At the MACE-MPA-0 (machine-learned potential) level, monoclinic ClH2O2Yb (P21/m, no. 11) shows a volume of 12.9 Å³ per atom. Experimentally, ClH2O2Yb (P21/m) has a volume of 11.44 Å³/atom (141 K, diffraction).